DFT results

| Compound | Symmetry | Functional | V$_0$ (RPA) [Å³/atom] | measured |
|---|---|---|---|---|
| CsK2Au7 | Amm2 | the RPA on the volume (on r²SCAN's orbitals) | 27.08 | - |
| ThPt3 | P63/mmc | the RPA on the volume (on r²SCAN's orbitals) | 18.66 | - |
| ZrNiH3 | Cmcm | the RPA on the volume (on r²SCAN's orbitals) | 7.88 | - |
| orthorhombic NaAlTiO$_4$ | Pmc2$_1$ | the RPA on the volume (on PBEsol's orbitals) | 9.81 | - |
| tetragonal NaLaO$_2$ (sodium lanthanum oxide) | I4$_1$/amd | the RPA on the volume (on PBEsol's orbitals) | 16.44 | - |
| orthorhombic K$_2$Mg$_3$SiP$_4$ | C222 | the RPA on the volume (on r²SCAN's orbitals) | 23.76 | - |
| orthorhombic La$_2$Rh$_5$B$_4$ | Fmmm | the RPA on the volume (on r²SCAN's orbitals) | 14.17 | volume = 14.17 Å³/atom (diffraction) |
| tetragonal Ag$_2$CdSiTe$_4$ | I-42m | the RPA on the volume (on r²SCAN's orbitals) | 31.10 | - |
| monoclinic Ba$_2$ZnSi$_2$O$_7$ | C2/c | the RPA on the volume (on r²SCAN's orbitals) | 14.93 | volume = 14.81 Å³/atom (293 K, diffraction) |
| MgHfF6 | Fm-3m | the RPA on the volume (on r²SCAN's orbitals) | 15.61 | - |
| SrSbF5 | Pbcm | the RPA on the volume (on r²SCAN's orbitals) | 15.30 | volume = 15.55 Å³/atom (diffraction) |
| rhombohedral Zr$_2$Be$_{17}$ | R-3m | the RPA on the volume (on r²SCAN's orbitals) | 9.33 | - |
| triclinic AgGa$_2$Te$_3$I | P1 | the RPA on the volume (on r²SCAN's orbitals) | 32.12 | - |
| rhombohedral Ag$_3$BiTe$_3$ | R-3 | the RPA on the volume (on r²SCAN's orbitals) | 27.82 | - |
| tetragonal Na$_3$AuO$_2$ | P4$_2$/mnm | the RPA on the volume (on PBEsol's orbitals) | 17.98 | volume = 17.97 Å³/atom (diffraction) |
| tetragonal Na$_4$OCl$_2$ | I4/mmm | the RPA on the volume (on PBEsol's orbitals) | 19.70 | - |
| orthorhombic NaScCl$_4$ | Pbcn | the RPA on the volume (on PBEsol's orbitals) | 25.02 | volume = 25.52 Å³/atom (diffraction) |
| monoclinic AgMgGaSe$_3$ | Cm | the RPA on the volume (on r²SCAN's orbitals) | 25.16 | - |
| hexagonal YRh$_5$ | P6/mmm | the RPA on the volume (on r²SCAN's orbitals) | 16.68 | volume = 16.38 Å³/atom (diffraction) |
| tetragonal Th$_2$Ni$_2$Pd | P4/mbm | the RPA on the volume (on r²SCAN's orbitals) | 20.00 | - |
| rhombohedral Th$_4$P$_3$S | R-3m | the RPA on the volume (on r²SCAN's orbitals) | 24.25 | - |
| Ga2SnTe | I-42d | the RPA on the volume (on r²SCAN's orbitals) | 29.54 | - |
| hexagonal LaFe$_2$H$_6$ | P6/mmm | the RPA on the volume (on r²SCAN's orbitals) | 8.57 | - |
| rhombohedral TlYS$_2$ | R-3m | the RPA on the volume (on r²SCAN's orbitals) | 25.73 | - |